{"formula": "hexagonal ReB2", "sg": "P63/mmc", "xc": "PET-OMAD-S (machine-learned potential)", "average volume per atom [Å3/atom]": 9, "lab value": "volume 9.08 Å³/atom (diffraction)"}
{"formula": "AgAl3", "sg": "No. 164", "xc": "PBEsol", "average volume per atom [Å3/atom]": 16}
{"formula": "fluorite-type CoSi2", "sg": "No. 225", "xc": "GFN1-xTB (tight binding)", "average volume per atom [Å3/atom]": 14, "lab value": "volume 12.87 Å³/atom (diffraction)"}
{"formula": "half-Heusler LiZnN", "xc": "r²SCAN+D3(BJ)", "average volume per atom [Å3/atom]": 9, "lab value": "volume 9.67 Å³/atom (diffraction)"}